Calculations on Ba5Ca2Sr3Zn2 [I4mm] (I4mm ordering, 29% unlike pairs) with GGA-PBEsol yield a density of electronic states g(E) within roughly 0.4 eV on either side of the Fermi level of 1.319 states/eV per atom and a ΔE relative to the Imm2 configuration of 7.147 meV/atom.

Calculations on CNbTi [P3m1] (P3m1 ordering, 50% unlike pairs) with SOGGA11 yield a density of electronic states g(E) within roughly 0.4 eV on either side of the Fermi level of 0.851 states/eV per atom and a total energy with respect to the P-3m1 configuration with 12% unlike-atom pairs of 10.76 meV/atom.

With HSE06 hybrid DFT, we obtain for Ca3Pd8Pt [R-3m] a density of electronic states g(E) within roughly 0.4 eV on either side of the Fermi level of 0.460 states/eV per atom.

Calculations on Co8NbTa2W [P-4m2] with MS2 yield a density of electronic states g(E) within roughly 0.4 eV on either side of the Fermi level of 1.344 states/eV per atom.

With WC, we obtain for triclinic copper(II) tungstate (biaxially strained by +1.2% in the (001) plane) a density of electronic states g(E) within roughly 0.4 eV on either side of the Fermi level of 0.396 states/eV per atom.

Calculations on Ag5Au5Pt2 [Pmmm] (+1% uniaxial deformation along [010]) with GGA-PBEsol yield a density of electronic states g(E) within roughly 0.4 eV on either side of the Fermi level of 0.381 states/eV per atom, a total energy per atom referenced to zero strain of 0.471 meV/atom and a stress along the uniaxial loading direction (positive for tension) of 0.902 GPa.

With GGA-PBEsol, we obtain for GeSc2Se [Fmmm] a density of electronic states g(E) within roughly 0.4 eV on either side of the Fermi level of 0.263 states/eV per atom and a ΔE relative to the Pmmn configuration of -3.915 meV/atom.

Calculations on Nb2FeNi9 [P4/mmm] (on the lattice of Zr2FeNi9) with r2SCAN+rVV10 yield a density of electronic states g(E) within roughly 0.4 eV on either side of the Fermi level of 1.088 states/eV per atom, a spin polarization around the Fermi energy of -15.30 % and a largest atomic spin magnetic moment of 3.367 μB.

Calculations on Au4GeSb2Sn [Imma] (Imma ordering, 46% unlike pairs) with r2SCAN+SOC yield a density of electronic states g(E) within roughly 0.4 eV on either side of the Fermi level of 0.404 states/eV per atom.

With rSCAN, we obtain for TaMo2Si3C6 [P3m1] a density of electronic states g(E) within roughly 0.4 eV on either side of the Fermi level of 0.300 states/eV per atom.

Calculations on HfMn3Zn8 [P3m1] with MS1 yield a density of electronic states g(E) within roughly 0.4 eV on either side of the Fermi level of 0.526 states/eV per atom, a spin polarization around the Fermi energy of -44.63 % and a largest atomic spin magnetic moment of 4.056 μB.

With r2SCAN meta-GGA, we obtain for AgAuSn4 [C2/m] (remark: doubtful) a density of electronic states g(E) within roughly 0.4 eV on either side of the Fermi level of 0.377 states/eV per atom and an energy relative to the Imma phase of -12.36 meV/atom.

With rVV10, we obtain for FeBr2 (ferrous bromide) [C2/m] (remark: not the ground state) a density of electronic states g(E) within roughly 0.4 eV on either side of the Fermi level of 0.842 states/eV per atom, a Hill shear modulus of 12.41 GPa, a Young's modulus E in the Hill approximation of 32.18 GPa, a largest atomic spin magnetic moment of 3.465 μB and a Hill-averaged Poisson ratio of 0.296. In experiments on FeBr2 (CdI2-type, P-3m1), the ordered moment is 4.4 μB (for Fe).

Calculations on W2O5 (ditungsten pentoxide) [C2/c] (-3% biaxial strain in (001), no Poisson relaxation) with GGA-PBEsol yield a density of electronic states g(E) within roughly 0.4 eV on either side of the Fermi level of 0.298 states/eV per atom, a total energy per atom referenced to zero strain of 29.03 meV/atom and a mean in-plane stress σ_∥ (positive = tensile) of -13.54 GPa.

With r2SCAN meta-GGA, we obtain for RuScTi [Pmmm] a density of electronic states g(E) within roughly 0.4 eV on either side of the Fermi level of 0.849 states/eV per atom.

Calculations on AlAsGa6N6 [R3m] (at 2 GPa) with GGA-PBEsol yield a density of electronic states g(E) within roughly 0.4 eV on either side of the Fermi level of 0.141 states/eV per atom.

With r2SCAN meta-GGA, we obtain for NbVB2 [P21/m] (P21/m order with 40% unlike pairs) a density of electronic states g(E) within roughly 0.4 eV on either side of the Fermi level of 0.283 states/eV per atom and a ΔE relative to the Amm2 configuration of 6.265 meV/atom.

With GGA-PBEsol, we obtain for ordered RhAl0.5In0.5 [P-3m1] a density of electronic states g(E) within roughly 0.4 eV on either side of the Fermi level of 0.417 states/eV per atom.

Calculations on Se8Zr5 [R-3m] with GGA-PBEsol yield a density of electronic states g(E) within roughly 0.4 eV on either side of the Fermi level of 0.412 states/eV per atom.

Calculations on Fe2Mn2Ni3Pt [C2/m] with r2SCAN meta-GGA yield a density of electronic states g(E) within roughly 0.4 eV on either side of the Fermi level of 0.624 states/eV per atom and a largest atomic spin magnetic moment of 3.807 μB.

Calculations on Hf2NbS10Zr2 [P3m1] (at 0.5 GPa) with r2SCAN+D3(BJ) yield a density of electronic states g(E) within roughly 0.4 eV on either side of the Fermi level of 0.192 states/eV per atom.

Calculations on HfMn4Ti6Zr [I4/mmm] with TM (remark: doubtful: the average over energy may be far from the value at the Fermi level itself, and can even change the other way) yield a density of electronic states g(E) within roughly 0.4 eV on either side of the Fermi level of 1.197 states/eV per atom.

With HISS, we obtain for Cr3W6Mo2 [C2/m] a density of electronic states g(E) within roughly 0.4 eV on either side of the Fermi level of 0.369 states/eV per atom.

With rVV10, we obtain for Sc2Ge3S3Te3 [R3m] a density of electronic states g(E) within roughly 0.4 eV on either side of the Fermi level of 0.332 states/eV per atom.